DFT results

## orthorhombic Ta2SiS (Amm2)
DFT-PBEsol results
atomic volume: 16 Å³/atom

## cubic LiPdGa2 (Fm-3m), under biaxial strain of +0.8% in the (001) plane
DFT-PBEsol results
computed band-gap energy: 0.0 eV

## orthorhombic SrTiO3 (Amm2), with the lattice vectors of BaTiO3
DFT-PBEsol results
computed band-gap energy: 2.4 eV
measured: unstrained SrTiO3 (cubic perovskite, Pm-3m): band gap 3.2 eV

## hexagonal Zn4InGaO7 (P63/mmc), under biaxial strain of -1.2% in the (0001) plane
DFT-PBE results
lattice parameter along the a axis: 3.290 Å
c-axis length: 33.70 Å
density: 5.865 g/cm³
mean nearest-neighbour distance: 1.998 Å
smallest first-neighbour distance of zinc: 1.989 Å
longest Zn bond length in the first coordination shell: 2.009 Å
measured: unstrained Zn4InGaO7 ((1,4)-type, P63/mmc): a = 3.284, c = 32.89 Å

## cubic perovskite BaFeO3
DFT-PBEsol results
N(E) within ~0.2 eV of EF: 0.231 states/eV per atom
spin polarization P close to the Fermi level: -21.37 %
largest on-site spin moment: 2.813 μB

## GeSe, 2D sheet, uniaxial strain of +4.8% parallel to the shortest primitive vector
DFT-PBEsol results
remark: doubtful: the k-points may have missed a band edge, or a crossing of bands
electron affinity: 3.8 eV

## orthorhombic Ag5CuSn2 (Pmm2)
DFT-PBE results
N(E) within ~0.2 eV of EF: 0.268 states/eV per atom

## Ni
DFT (LDA) results
atomic volume: 10 Å³/atom
measured: volume 10.94 Å³/atom (diffraction)

## ZrSSe, sheet
DFT-PBE results
electron affinity: 5.1 eV

## TaW (Imma)
PET-MAD-S 1.6 (machine-learned potential) results
atomic volume: 17 Å³/atom

## WMoC2 (R-3m)
SCAN results
N(E) within ~0.2 eV of EF: 0.546 states/eV per atom
average band velocity magnitude at EF: 6.538 10⁵ m/s

## rhombohedral Ge7SeTe6 (R3), under biaxial strain of -2.4% in the (0001) plane
DFT (r2SCAN) results
lattice parameter along the a axis: 10.71 Å
c-axis length: 11.47 Å
density: 5.919 g/cm³
mean nearest-neighbour distance: 2.710 Å
smallest first-neighbour distance of selenium: 2.588 Å
longest Se bond length in the first coordination shell: 2.588 Å

## α-LiAlO2, uniaxial strain ε = +0.5% along [0001]
GW (G0W0 from PBE) results
computed minimum direct band gap: 9.311 eV

## CSi3O8 (C2/m)
PBE0 results
computed band-gap energy: 5.9 eV

## monoclinic ordered PtPdGe0.5Si1.5 (Pm), uniaxial strain ε = -1.2% along [100]
DFT (r2SCAN) results
lattice parameter along the a axis: 5.559 Å
length of lattice vector b: 3.602 Å
c-axis length: 6.082 Å
density: 10.36 g/cm³
mean nearest-neighbour distance: 2.430 Å
smallest first-neighbour distance of platinum: 2.415 Å

## half-Heusler NbFeSb
DFT-PBE results
Hill-averaged Poisson ratio: 0.293
longitudinal acoustic velocity (polycrystalline average): 5.649 km/s
polycrystalline transverse sound velocity: 3.058 km/s
Debye temperature from elastic constants: 390.5 K
measured: Debye temperature 375 K (polycrystal, calorimetric, C/T vs T² fit below 11 K)